LaV$_2$Al$_{20}$ [Fd$\bar{3}$m, No. 227] by r2SCANh -> net magnetization 0.02 μB/atom
YNiAl [P$\bar{6}$2m, No. 189] by BLYP -> V/N 18.9 Å³/atom
rhombohedral Sb2Te3 [R-3m] by PET-MAD, harmonic, on a structure that the potential relaxed and DFT didn't (remark: without LO-TO splitting) -> highest optical phonon frequency at Γ 175 cm^-1; vs expt.: highest zone-centre phonon = 165 cm⁻¹ (rhombohedral, Raman spectroscopy)
Ca2ZnSi2O7 [P-421m] by HSEsol -> V/N 12.4 Å³/atom; vs expt.: volume = 12.80 Å³/atom (diffraction)
FePS$_3$ [C2/m, No. 12] by PBE0 -> V/N 22.5 Å³/atom; vs expt.: volume = 19.57 Å³/atom (diffraction)
orthorhombic GeS2 [Fdd2] by RPBE (remark: it relaxed far from the starting structure) -> computed direct gap E$_g$^dir 2.10 eV
rhombohedral Bi$_2$Te$_3$ [R$\bar{3}$m, No. 166] by GGA-PBE (remark: the highest of several in any direction) -> zone-center LO phonon frequency 135 cm^-1
rock-salt EuS [Fm$\bar{3}$m, No. 225] by r2SCAN+D3 -> V/N 24.8 Å³/atom; vs expt.: volume = 26.58 Å³/atom (diffraction)
paraguanajuatite (Bi$_2$Se$_3$) by BEEF-vdW -> a-axis length 4.226 Å, c-axis length 31.327 Å; vs expt.: a = 4.14, c = 28.59 Å
rutile-type OsO$_2$ by revPBE+D3 -> net magnetization 0.00 μB/atom
monoclinic CaSi$_2$O$_5$ by HSEsol -> a-axis length 6.311 Å, lattice constant b 8.333 Å, c-axis length 6.531 Å, lattice parameter β 113.46 deg; vs expt.: a = 6.342 Å (single crystal, single-crystal X-ray diffraction at room pressure, on the paper's own axes)
layered CoLiO2 [R-3m] by HSE (remark: the highest of several in any direction) -> zone-center LO phonon frequency 738 cm^-1
PdSe [P4$_2$/mbc, No. 135] by LAK -> enthalpy of formation -0.39 eV/atom
K$_3$YF$_6$ [P2$_1$/c, No. 14] by r2SCAN+D4 -> a-axis length 6.278 Å, lattice constant b 6.554 Å, c-axis length 10.775 Å, lattice parameter β 124.16 deg; vs expt.: a = 6.338, b = 6.543 Å (single crystal, single-crystal X-ray diffraction, on the paper's own axes)
Cs2KMnF6 [Fm-3m] by r2SCAN+rVV10 -> incompressibility 43 GPa
ZrSnS$_3$ [Pnma, No. 62] by BLYP (remark: it relaxed far from the starting structure; the highest polar mode's) -> TO phonon frequency at Γ 304 cm^-1
rutile NiF$_2$ by r2SCAN0 -> computed electronic band gap 7.84 eV; vs expt.: band gap = 9.0 eV
CuSiO$_3$·H$_2$O dioptase by r2SCAN, Reuss's bound at 300 K -> incompressibility 97 GPa
phenakite-type Li$_2$MoO$_4$ by MS2 -> v$_L$ 4.81 km/s, shear-wave speed 2.42 km/s, Debye characteristic temperature 337 K
K2B4O7 [P-1] by revPBE -> enthalpy of formation -2.27 eV/atom; vs expt.: K2B4O7 (phase not stated): formation enthalpy = -796.9 kcal/mol (polycrystal, 298 K, solution calorimetry)
alpha-Sn by BLYP -> TO phonon frequency at Γ 158 cm^-1, zone-center LO phonon frequency 158 cm^-1; vs expt.: zone-centre TO phonon = 196 cm⁻¹ (α (diamond structure), 298 K, degenerate with LO), zone-centre LO phonon = 6 THz (α (diamond type))
CsSCN [Pnma] by BEEF-vdW -> V/N 29.4 Å³/atom; vs expt.: volume = 26.31 Å³/atom (diffraction)
Ba$_2$ZnWO$_6$ [Fm$\bar{3}$m, No. 225] by BLYP -> static dielectric constant ε$_0$ 60.8; vs expt.: static permittivity = 29.1 (ceramic, at 6.8 GHz, sintered at 1330 C)
Pb7O4(BO3)Br3 [C2/c] by MS2 -> enthalpy of formation -1.27 eV/atom
Zr$_2$InC MAX phase by r2SCAN+rVV10 -> incompressibility 130 GPa; vs expt.: bulk modulus = 127 GPa (211 MAX phase, hexagonal, powder, high-pressure XRD in DAC)
AgPd(IO$_3$)$_3$ [P$\bar{1}$, No. 2] by rVV10 -> enthalpy of formation -0.40 eV/atom
Cu2NiSn [Fm-3m], on the r2SCAN structure by RPA -> cohesion energy 3.54 eV/atom
NdTe$_2$ [P4/nmm, No. 129] by vdW-DF3-opt2 (remark: 4f levels left out) -> computed electronic band gap 0.00 eV; vs expt.: band gap = 0.48 eV
OsAl$_2$ [I4/mmm, No. 139] by PBE0 -> enthalpy of formation -0.77 eV/atom
Tl$_2$Hg$_3$Te$_4$ [C2/c, No. 15] by r2SCAN0 -> V/N 34.1 Å³/atom; vs expt.: volume = 31.42 Å³/atom (293 K, diffraction)
Y$_2$C electride [R$\bar{3}$m, No. 166] by PBE0 -> a-axis length 3.631 Å, c-axis length 18.157 Å; vs expt.: a = 3.617, c = 17.96 Å (anti-CdCl2 type)
Na$_2$ZnSn$_2$S$_6$ [Fdd2, No. 43], structure relaxed with r2SCAN+rVV10 by QSGW -> computed electronic band gap 4.01 eV; vs expt.: band gap = 2.71 eV (orthorhombic)